[DFT (PBE)] cubic Na2WO4 (sodium tungstate) (space group Fd-3m, cubic): volume = 14 Å³/atom [expt.: volume = 13.59 Å³/atom (298 K, diffraction)]
[vdW-DF2] gamma-InSe (space group R3m): volume = 34 Å³/atom
[r²SCAN+D3] orthorhombic Co2Si (dicobalt silicide) (space group Pnma, orthorhombic): volume = 10 Å³/atom [expt.: volume = 10.89 Å³/atom (diffraction)]
[DFT-LDA] orthorhombic antimony triselenide: volume = 26 Å³/atom [expt.: volume = 26.92 Å³/atom (diffraction)]
[DFT (PBE)] hexagonal GaPtMn (space group P6_3/mmc, hexagonal): volume = 15 Å³/atom [expt.: volume = 15.08 Å³/atom (diffraction)]
[r2SCAN meta-GGA] rock salt lanthanum monosulfide: volume = 26 Å³/atom [expt.: volume = 24.24 Å³/atom (diffraction)]
[revPBE+D3] cubic BAs (space group F-43m): volume = 13 Å³/atom [expt.: volume = 13.63 Å³/atom (diffraction)]
[B3LYP] defect chalcopyrite ZnGa2S4 (space group I-4): volume = 22 Å³/atom
[revTPSS] Rb2TeI6 (space group Fm-3m): volume = 45 Å³/atom
[BLYP] orthorhombic TmFeO3 (thulium orthoferrite) (space group Pnma, orthorhombic): volume = 12 Å³/atom [expt.: volume = 11.10 Å³/atom (diffraction)]
[HSE06 hybrid DFT] cubic perovskite barium zirconate: volume = 15 Å³/atom [expt.: volume = 14.73 Å³/atom (diffraction)]
[revTPSS] hexagonal InSc3: volume = 23 Å³/atom [expt.: volume = 23.13 Å³/atom (diffraction)]
[DFT (PBE)] cubic Sn7Ru3 (space group Im-3m, cubic): volume = 21 Å³/atom [expt.: volume = 20.46 Å³/atom (293 K, diffraction)]
[PBE+U] monoclinic Li2WO6Te (space group P2_1/c, monoclinic): volume = 13 Å³/atom [expt.: volume = 12.21 Å³/atom (293 K, diffraction)]
[AM05] L10 iron platinum: volume = 13 Å³/atom [expt.: volume = 13.70 Å³/atom (diffraction)]
[vdW-DF3-opt2] tetragonal NiMn (space group P4/mmm, tetragonal): volume = 11 Å³/atom [expt.: volume = 11.89 Å³/atom (diffraction)]
[MS2] cubic NaBrO3 (sodium bromate) (space group P2_13, cubic): volume = 15 Å³/atom [expt.: volume = 15.09 Å³/atom (diffraction)]
[r2SCAN meta-GGA] skutterudite cobalt triantimonide: volume = 23 Å³/atom [expt.: volume = 23.69 Å³/atom (diffraction)]
[rev-vdW-DF2] UB4 (space group P4/mbm): volume = 10 Å³/atom [expt.: volume = 9.96 Å³/atom (diffraction)]
[BEEF-vdW] tetragonal Ag2Lu (space group I4/mmm, tetragonal): volume = 21 Å³/atom
[HSE06+D3] orthorhombic BeSiN2 (space group Pna21): volume = 8 Å³/atom [expt.: volume = 8.36 Å³/atom (diffraction)]
[HSE06+D3] santarosaite (copper metaborate): volume = 9 Å³/atom [expt.: volume = 8.82 Å³/atom (diffraction)]
[r²SCAN+D4] Zr2Co (space group I4/mcm): volume = 18 Å³/atom [expt.: volume = 18.62 Å³/atom (diffraction)]
[revPBE+D3] monoclinic Na6Si3OS8 (space group P2_1/c, monoclinic): volume = 21 Å³/atom